Simulation summary

When C2CaCoNi (I-4m2, no. 119) is calculated with PET-OMat-S (machine-learned potential), the volume is 11.6 Å³ per atom. When AgMg4NiPd2 (R-3m, no. 166) is calculated with PET-OMat-S (machine-learned potential), the volume is 16.2 Å³ per atom. When In4Ni2Pd (R-3m, no. 166) is calculated with SevenNet-0 (machine-learned potential), the volume is 19.5 Å³ per atom. When Al5NiRu4 (C2/m, no. 12) (ε_[010] = -3%, uniaxial) is calculated with HSE06, the volume is 12.7 Å³ per atom. In experiments on Fe3Pt (Pm-3m), the volume is 14.49 Å³/atom (diffraction). When Fe3Pt (P2/m, no. 10) is calculated with rev-vdW-DF2, the volume is 12.8 Å³ per atom. When Fe4GeP3Sr2 (Amm2, no. 38) is calculated with r²SCAN, the volume is 16.6 Å³ per atom. When FeNbO6Sr2 (C2/m, no. 12) (ε_[010] = +1.2%, uniaxial) is calculated with HSE06 (remark: not the ground state), the volume is 12.5 Å³ per atom. When Ir3Ta (Pm-3m) is measured, the volume is 14.67 Å³/atom (diffraction). When Cu3Au-type Ir3Ta is calculated with optB88-vdW, the volume is 15.2 Å³ per atom. We ran PET-OMat-S (machine-learned potential) on ScNb2O6 (P21) (+2% uniaxial strain along [100]) and found that its volume is 12.4 Å³ per atom. When unstrained O3SnSr (Pnma) is measured, the volume is 13.13 Å³/atom (diffraction). When O3SnSr (Imma, no. 74) (ε_biax = +2% in the (100) plane) is calculated with PBEsol, the volume is 13.7 Å³ per atom. When GeNiSiZr2 (C2/m, no. 12) (ε_biax = +2.4% in the (001) plane) is calculated with PBEsol, the volume is 16.5 Å³ per atom. When Ti2MnIr2PdIn2 (P-4m2) is calculated with PBEsol, the volume is 15.2 Å³ per atom.